First-principles data

r2SCAN run on TlRuO4 in Imma finished: net magnetic moment μ = 0.00 μ_B/atom
r2SCAN+rVV10 run on Zn3HfS5 in P-6m2 finished: net magnetic moment μ = 0.00 μ_B/atom
HSE06 run on RbLu(SO4)2 in P2/c finished: calculated direct gap Eg^dir = 7.99 eV
r2SCAN run on Hf2TiN4 in Fd-3m finished: calculated energy band gap = 1.01 eV
r2SCAN+rVV10 run on TaC2O6 in Pbam finished: net magnetic moment μ = 0.00 μ_B/atom
r2SCAN run on MnNiAl2 in P4/mmm finished: net magnetic moment μ = 0.72 μ_B/atom [measured: Ni0.5Mn0.5Al (alloy, Pm-3m): saturation moment per atom 0.385 μB (4 K, vibrating sample magnetometry)]
r2SCAN+rVV10 run on B6OS6 in P-3m1, (0001) surface finished: specific surface energy = 0.14 J m⁻²
r2SCAN run on Ni4SeS3 in P-6m2, (11-22) surface finished: specific surface energy = 0.96 J m⁻²
r2SCAN run on EuTa2S6 in I4/mmm finished: mass per unit volume = 4.89 g cm⁻³, E_compound − E_competing phases = 179 meV atom⁻¹, cohesive energy = 5.21 eV atom⁻¹, DOS(EF) = 0.42 per eV per atom
r2SCAN+rVV10 run on MgBeSe2 in Pmn2_1 finished: volume per atom = 18.7 A^3/atom
a switching path (energies and Berry phases in r2SCAN+rVV10) run on BiNiO2F in Cm finished: theoretical polarization switching field = 65.1 MV/cm
r2SCAN run on ZrTiCr2Ge2 in Pmc21 finished: enthalpy of formation = -0.50 eV atom⁻¹
r2SCAN+rVV10 run on Co2Al2S5 in Pmc2_1 finished: volume per atom = 18.9 A^3/atom
r2SCAN run on TiMnH in P4/mmm finished: enthalpy of formation = -0.27 eV atom⁻¹
r2SCAN+U run on NaGaCr2O4 in R3m (remark: the magnetic order is undecided) finished: site magnetic moment (max.) = 2.47 μB, magnetization = 0.00 T, abs(P(EF)) = 0.00 %, magnetic energy difference ΔE = E_other − EFM (lowest-energy other order) = -27 meV per magnetic atom
r2SCAN+U run on YMo16O44 in P1 finished: site magnetic moment (max.) = 1.34 μB, magnetization = 0.01 T
HSE06 run on Mg2Ge3O8 in C2/m finished: calculated energy band gap = 5.32 eV
r2SCAN+rVV10 run on PtMoO5 in P-1 finished: mass per unit volume = 7.74 g cm⁻³, E_compound − E_competing phases = 24 meV atom⁻¹, cohesive energy = 5.23 eV atom⁻¹
r2SCAN run on Ni3Al4 in Cmmm finished: net magnetic moment μ = 0.00 μ_B/atom
HSE06 run on Sr2SnTcO6 in P2_1/c finished: calculated direct gap Eg^dir = 2.87 eV, mass per unit volume = 6.37 g cm⁻³, E_compound − E_competing phases = 11 meV atom⁻¹
r2SCAN run on Lu3O4 in P-1 finished: enthalpy of formation = -3.62 eV atom⁻¹
r2SCAN run on Y2ReC2 in Pnma finished: incompressibility = 127 GPa
r2SCAN run on HfFeRh2 in Fm-3m finished: mass per unit volume = 12.03 g cm⁻³, E_compound − E_competing phases = 127 meV atom⁻¹, cohesive energy = 6.03 eV atom⁻¹, DOS(EF) = 1.03 per eV per atom
r2SCAN run on Ti2Ge3SiF18 in P-1 finished: enthalpy of formation = -3.02 eV atom⁻¹
r2SCAN run on ScRh3O6 in P-3m1 finished: site magnetic moment (max.) = 0.65 μB, magnetization = 0.00 T, abs(P(EF)) = 0.00 %, magnetic energy difference ΔE = E_other − EFM (lowest-energy other order) = -17 meV per magnetic atom
r2SCAN run on TiTa3C in Pmn21 finished: mass per unit volume = 12.96 g cm⁻³, E_compound − E_competing phases = 85 meV atom⁻¹, cohesive energy = 7.59 eV atom⁻¹, DOS(EF) = 0.86 per eV per atom
r2SCAN+U run on beta'-Mo9O26 (remark: the magnetic order is undecided) finished: net magnetic moment μ = 0.00 μ_B/atom
r2SCAN run on HfFeZn2 in Fm-3m finished: mass per unit volume = 9.98 g cm⁻³, E_compound − E_competing phases = 150 meV atom⁻¹, cohesive energy = 3.57 eV atom⁻¹, DOS(EF) = 0.41 per eV per atom
r2SCAN run on Li6O2(O2) in P3m1 finished: enthalpy of formation = -1.74 eV atom⁻¹
r2SCAN+U run on Sr3MgO4 in Pmmm finished: enthalpy of formation = -2.89 eV atom⁻¹
r2SCAN+U run on Ni3NbO6 in C2/c finished: mass per unit volume = 5.79 g cm⁻³, E_compound − E_competing phases = 33 meV atom⁻¹
r2SCAN+U run on Na9Fe4Mo5O24(PO4) in R3m finished: volume per atom = 13.0 A^3/atom